Formula & Symmetry & Case & experiment & Functional & Remark & Result \\
\hline
AgGaSn2 & P4/mmm & - & - & optPBE-vdW & - & formation energy per atom 0.06 eV atom⁻¹ \\
PtNi & R-3m & -0.5% biaxial strain in the (11-20) plane & - & DFT-r2SCAN & - & mean atomic volume 13.3 A^3/atom \\
K2WO4 & Fd-3m & - & K2WO4 (C2/m): volume 18.36 Å³/atom (diffraction) & DFT-PBEsol & - & mean atomic volume 17.5 A^3/atom \\
Na4InI5 & Immm & in the Na4AgI5 lattice & - & PET-MAD-S 1.6 (machine-learned potential) & without LO-TO splitting & highest phonon wavenumber at q = 0 (without LO–TO splitting) 172 cm⁻¹ \\